Simulation summary

formula & symmetry & case & theory & remark & result & experiment \\
\hline
Cs2SeI4 & I4/mmm & -1.2% biaxial strain parallel to (001) & DFT (r2SCAN) & - & calculated Eg (direct) 1.820 eV & - \\
In2Al2PAs3 & P-4m2 & -1% biaxial strain parallel to (110) & DFT (r2SCAN) & - & calculated Eg (direct) 1.390 eV & - \\
B-tantalum(V) oxide & - & -1.5% biaxial (001) strain at constant perpendicular cell length & hybrid DFT (HSE06) & - & calculated Eg (direct) 5.089 eV & unstrained Ta2O5 (Amm2): band gap 4.0 eV (powder, diffuse reflectance) \\
Ti2Se3 & R-3c & -0.5% biaxial strain in the (0001) plane & hybrid DFT (HSE06) & doubtful & calculated Eg (direct) 0.866 eV & - \\
ScBS3 & R-3c & - & B3LYP & - & calculated Eg (direct) 3.299 eV & - \\
ScAl2N3 & Immm & - & r2SCANh & - & calculated Eg (direct) 3.540 eV & - \\
HfSi5C6 & R3 & - & evGW@r2SCAN & - & calculated Eg (direct) 3.162 eV & - \\
In2Al2P3Sb & R3m & +1% biaxial strain parallel to (11-20) & evGW@r2SCAN & - & calculated Eg (direct) 1.303 eV & - \\
Ga2Al3As3Sb2 & Imm2 & - & DFT (r2SCAN) & - & calculated Eg (direct) 1.104 eV & - \\
Y6WO12 & R-3 & -1.5% biaxial strain parallel to (11-20) & HISS+SOC & - & calculated Eg (direct) 5.156 eV & - \\
Mg2Cd2HgTe5 & Imm2 & +0.8% biaxial strain in the (100) plane & ωB97X & doubtful: the k-mesh, or the interpolation on it, may be too coarse & calculated Eg (direct) 6.260 eV & - \\
BeZn4Te5 & R3m & - & PBE0+SOC & - & calculated Eg (direct) 2.846 eV & - \\
CdGa4P4Se & R3m & sheared by +1.8% between the [1-100] and [11-20] axes & hybrid DFT (HSE06) & - & calculated Eg (direct) 2.026 eV; energy relative to the unstrained structure 1.097 meV/atom; tangential stress 0.896 GPa & - \\
AlB2N2P & I-4m2 & 10 GPa & DD-r2SCANH & - & calculated Eg (direct) 2.401 eV & - \\
LuAlTa2O8 & P2/m & cell parameters taken from ScAlTa2O8 & hybrid DFT (HSE06) & - & calculated Eg (direct) 3.986 eV & - \\
Rb2ZnGeS4 & I-42m & on the lattice of Rb2ZnGeSe4 & optB86b-vdW & - & calculated Eg (direct) 2.339 eV & - \\
chalcopyrite-type ZGP & - & - & PBE0 & - & calculated Eg (direct) 2.734 eV & smallest direct gap 2.34 eV (300 K, reflectance spectra) \\
C (carbon) & Fd-3m & - & hybrid DFT (HSE06) & - & calculated Eg (direct) 6.998 eV & smallest direct gap 7.35 eV (diamond) \\
Sr3PbO4 & Amm2 & +4.5% biaxial (100) strain at constant perpendicular cell length & HISS & - & calculated Eg (direct) 3.288 eV & - \\
BaSr2Tl3S3Cl3 & Cm & +1% biaxial strain parallel to (001) & hybrid DFT (HSE06) & - & calculated Eg (direct) 3.375 eV & - \\
Li2O & Fm-3m & +4.5% uniaxial strain along [111], other dimensions held & HSE06@PBE & - & calculated Eg (direct) 6.683 eV & - \\
Ga2BAs2Sb & Imm2 & - & HISS+SOC & - & calculated Eg (direct) 2.062 eV & - \\
SrCaCl2Br2 & P-1 & - & HSE12 & - & calculated Eg (direct) 6.588 eV & - \\
ordered AlAs0.5Sb0.5 & R3m & - & TPSSh & - & calculated Eg (direct) 1.182 eV & - \\